{"formula": "YBa2Cu3O7", "sg": "Pmmm", "measured": "volume 13.24 Å³/atom (diffraction)", "xc": "MACE-MPA-0 (machine-learned potential)", "cell volume per atom [A^3/atom]": 13.8}
{"formula": "CrLi2Te2", "sg": "P-4m2", "xc": "rSCAN", "remark": "doubtful: it includes the strain energy of another functional's geometry", "ΔEf [eV atom⁻¹]": -0.75}
{"formula": "Rb4TiPtCl12", "sg": "P-3m1", "xc": "PET-MAD-S 1.6+D3(BJ) (machine-learned potential)", "bulk modulus B0 [GPa]": 17}
{"formula": "Hf2N4RuZr", "sg": "Pmmm", "case": "biaxial ε∥ = +1.6%, (001) plane", "xc": "r2SCAN meta-GGA", "density of states N(E) averaged over approximately EF ± 0.2 eV [states/eV per atom]": 0.335, "total energy per atom referenced to zero strain [meV atom⁻¹]": 8.817, "mean in-plane stress (negative in compression) [GPa]": 7.919}